DFT results

formula; space group; case; method; remark; result; measured
pyrite-type CdS2; Pa-3; +1% uniaxial strain along [111]; PET-OMat-S (machine-learned potential); -; atomic volume 22 A^3/atom; -
YIn3Te4; I422; -; r2SCAN; -; atomic volume 30 A^3/atom; -
La2MnCoSi2; P-4m2; -; MACE-MPA-0 (machine-learned potential); without LO-TO splitting; maximum zone-center phonon frequency (no LO-TO splitting) 306 1/cm; -
intermetallic Ni2MnGa; I4/mmm; uniaxial strain ε = +3% along [100]; MACE-MPA-0 (machine-learned potential); -; "strain energy 2.741 meV atom⁻¹; longitudinal stress in uniaxial tension (+) or compression (−) 2.062 GPa"; -
magnesium cobalt oxide Mg2Co3O5; Imm2; -; PBEsol; -; "volumetric mass density 4.470 g/cm^3; average nearest-neighbor distance 1.929 Å; unit-cell parameter a 3.254 Å; b 16.26 Å; unit cell dimension c 4.289 Å; avg. NN distance at the Co site (4 neighbors) 1.938 Å"; -
intermetallic FePtNi2; Pmmm; (001) biaxial strain, ε = -2.4%; EAM (force field); -; "strain energy 13.16 meV atom⁻¹; mean in-plane stress (negative in compression) -7.611 GPa"; -
scandium vanadium aluminum arsenide ScVAlAs; Pm; -; PET-OMat-S (machine-learned potential); -; minimum optical phonon frequency ω_min at the Γ point (imaginary modes negative) 77.05 1/cm; -
TiMo3S4Se4; Pmm2; -; r2SCAN; doubtful: it includes the strain energy of another functional's geometry; formation enthalpy -0.9 eV/atom; -
CuInPCl; I2_12_12_1; (001) biaxial strain, ε = -1%; PBEsol; -; "unit-cell parameter a 5.624 Å; b 5.883 Å; unit cell dimension c 10.88 Å; volumetric mass density 4.517 g/cm^3; average nearest-neighbor distance 2.331 Å; shortest center-to-vertex distance in the P coordination polyhedron 2.200 Å"; -
aluminum gallium nitride Al3GaN4; P3m1; -; revTPSS; -; calculated bandgap 3.0 eV; Al0.75Ga0.25N (alloy, wurtzite, P63mc): band gap 5.25 eV (film, 300 K, deep-UV photoluminescence)
cadmium chloride; -; nanosheet; LDA; -; minimum optical phonon frequency ω_min at the Γ point (imaginary modes negative) 132.0 1/cm; -
Fe2Ga3Al3; P2/m; +0.5% biaxial strain in the (001) plane; PBE; -; calculated E_g (direct) 0.631 eV; -
strontium orthovanadate; R-3m; uniaxial strain ε = -1.2% along [0001]; HSE06; -; calculated E_g (direct) 5.445 eV; unstrained Sr3V2O8 (R-3m): band gap 3.45 eV (powder, 295 K, UV-visible diffuse reflectance)
intermetallic Ru3Co2Ni; P-3m1; keeping the Fe3Co2Ni lattice; LDA; -; magnetic moment 0.0 μB/atom; -
yttrium orthoaluminate; R32; external pressure of 8 GPa; PBEsol; -; (V − V_0)/V_0 -4.064 %; -
zinc-blende SiSn; -; -; PBE; -; ΔE (vs. R3m phase) -41.20 meV atom⁻¹; -